Simulation summary

Formula & Space group & System & Method & Remark & Result & experiment \\
\hline
Ba3Zr2SnO9 & P-3m1 & - & BLYP & - & orientationally averaged effective hole mass (harmonic average) 1.214 m0 & - \\
CuSn$_{2}$ intermetallic & Pnnm & - & AM05 & - & computed band-gap energy 0.00 eV & - \\
SnCoGe (tin cobalt germanide) & F$\bar{4}$3m & - & r2SCAN meta-GGA & - & DOS near E$_{F}$ (about ±0.2 eV) 0.514 states/eV per atom; Fermi velocity averaged over the Fermi surface 5.830 10⁵ m/s; isotropically averaged Drude plasma energy 5.209 eV; direction-averaged ρλ 11.15 10⁻¹⁶ Ω m² & - \\
ordered Ga$_{0.25}$Al$_{0.75}$Sb$_{0.25}$As$_{0.75}$ & P3m1 & - & GFN1-xTB (tight binding) & - & V/N 23.2 Å³/atom & - \\
CuO (copper oxide) & F$\bar{4}$3m & -1.2% uniaxial strain along [110] & DFT-LDA & without LO-TO splitting & highest Γ-point phonon frequency 389 cm⁻¹ & unstrained CuO (monoclinic tenorite, C2/c): highest zone-centre phonon = 633.5 cm⁻¹ (powder, in situ Raman) \\
BaPdAs (barium palladium arsenide) & P$\bar{6}$m2 & - & r2SCAN meta-GGA & - & formation enthalpy -1.07 eV atom⁻¹ & - \\
SnZrI$_{6}$ (tin zirconium iodide) & R$\bar{3}$ & - & r2SCAN meta-GGA & - & crystallographic density D$_{x}$ 4.901 g/cm³; avg. NN distance r$_{NN}$ 2.912 Å; cell parameter a 7.469 Å; length of lattice vector c 20.43 Å; average distance from the I site to its first coordination shell 2.874 Å & - \\
Zn$_{2}$SiO$_{4}$ & Imma & - & SevenNet-l3i5+D3(BJ) (machine-learned potential) & without LO-TO splitting & highest Γ-point phonon frequency 736 cm⁻¹ & - \\
wurtzite GaN & P6$_{3}$mc & +2.25% shear strain between [1-100] and [11-20] & Stillinger-Weber (force field) & without LO-TO splitting & highest Γ-point phonon frequency 867 cm⁻¹ & unstrained GaN (P63mc): highest zone-centre phonon = 692 cm⁻¹ (300 K, inelastic x-ray scattering) \\
SrMgNI & P$\bar{3}$m1 & - & TM & - & conduction-band effective mass 0.21 m0 & - \\
KSbTe$_{2}$ & P4mm & - & BEEF-vdW & - & minimum optical phonon frequency ω$_{min}$ at the Γ point (imaginary modes negative) -109.0 cm⁻¹ & - \\
MnNiCu$_{2}$ intermetallic & I4/mmm & on the lattice of MnPtCu2 & HISS & - & magnetic moment 1.28 μB/atom & - \\
Pb$_{4}$SnTe$_{5}$ (lead tin telluride) & Immm & - & GGA-PBEsol & - & shear modulus (VRH average) 27.93 GPa; Hill Young's modulus E$_{H}$ 69.47 GPa; VRH Poisson's ratio 0.244; longitudinal sound speed in the polycrystalline material 3.213 km s⁻¹; v$_{t}$ (polycrystal) 1.870 km s⁻¹ & - \\
Sc$_{2}$MnNiAu$_{8}$ intermetallic & I4/mmm & - & GGA-PBEsol & - & DOS near E$_{F}$ (about ±0.4 eV) 0.507 states/eV per atom; spin polarization near E$_{F}$ -12.15 %; maximum local spin moment 3.881 μB & - \\
Mg2TiO4 & P-3m1 & - & GGA-PBEsol & - & minimum optical phonon frequency ω$_{min}$ at the Γ point (imaginary modes negative) 89.91 cm⁻¹; ε$_{∞}$ (isotropic average) 3.513; long-wavelength refractive index n$_{∞}$ averaged over polarisation directions 1.874; birefringence n$_{∥}$ − n$_{⊥}$ relative to the optic axis 0.068 & Mg2TiO4 (cubic, Fd-3m): refractive index = 1.959 (at 589 nm) \\
Ba$_{2}$RhTaO$_{6}$ (barium rhodium tantalum oxide) & Fm$\bar{3}$m & - & DFT-LDA & doubtful & conduction-band effective mass 0.42 m0 & - \\
Ca3Cu2Zn2P4 & P-3m1 & -1.5% uniaxial strain along [0001] & MN15 & - & computed band-gap energy 2.24 eV & - \\
In$_{2}$Ga$_{3}$P$_{3}$Bi$_{2}$ & R3m & - & GGA-PBEsol & - & elastic constant C$_{33}$ 102.5 GPa; elastic constant C$_{44}$ 17.77 GPa; VRH Poisson's ratio 0.324; longitudinal sound speed in the polycrystalline material 3.761 km s⁻¹; v$_{t}$ (polycrystal) 1.920 km s⁻¹; Θ$_{D}$ (elastic) 214.7 K & - \\
B19 MoIr & Pmma & -1% uniaxial strain along [001] & HSE06 hybrid DFT & - & V/N 14.4 Å³/atom & unstrained MoIr (Pmma): volume = 14.64 Å³/atom (diffraction) \\
Sc4Al2CN & P-3m1 & - & AM05 & doubtful: it includes the strain energy of another functional's geometry & formation enthalpy -0.79 eV atom⁻¹ & - \\
Sc$_{2}$RuIn intermetallic & P4/mmm & - & mBEEF & - & DOS near E$_{F}$ (about ±0.2 eV) 0.346 states/eV per atom & - \\
ordered Ga$_{2}$S$_{0.5}$Se$_{1.5}$Te & R3m & - & r²SCAN+D3(BJ) & - & crystallographic density D$_{x}$ 5.809 g/cm³; avg. NN distance r$_{NN}$ 2.576 Å; cell parameter a 3.737 Å; length of lattice vector c 56.95 Å; average distance from the Ga site to its first coordination shell 2.597 Å & - \\
Sc$_{4}$SeS$_{3}$Cl$_{4}$ & Fmm2 & - & HSE06+D3 & - & V/N 24.1 Å³/atom & - \\
Nb$_{6}$RuAu intermetallic & Pm$\bar{3}$ & - & SevenNet-l3i5 (machine-learned potential) & - & bulk elastic modulus 194 GPa & - \\